| crystal | space group | system | lab value | theory | result |
|---|---|---|---|---|---|
| Ge4SSeTe2 | Cm | - | - | DFT-LDA | electron effective mass m* 0.25 m_0 |
| Pb2STe | R-3m | +0.5% biaxial strain in the (11-20) plane | - | optB88-vdW | energy difference ΔE with respect to the unstrained lattice 0.405 meV/atom; mean in-plane stress (negative in compression) 0.397 GPa |
| BP | F-43m | on the lattice of BAs | BP (F-43m): smallest direct gap = 4.25 eV (film, photo- and electroreflectance) | GW (G0W0 from PBE) | calculated direct band gap 4.130 eV |
| Mn2AlO4 | Imma | - | - | DFT (PBE) | softest optical mode frequency at q = 0 (negative if unstable) 97.47 cm-1 |